Simulation summary

1. MoCu3O6 (P-1, #2): hybrid DFT (HSE06) computed least direct gap 2.02 eV
2. RbFeO2 (Pna21): DFT (r2SCAN) density 4.20 g/cm³, cohesive energy 4.56 eV/atom
3. ZnP2O6 (I4122, #98): DFT (PBE) volume 28.5 Å³/atom; vs experiment: ZnP2O6 (C2/c): volume = 11.31 Å³/atom (diffraction)
4. TiScLi3S5 (Cm, #8): vdW-DF3-opt2 net magnetic moment 0.00 μB/atom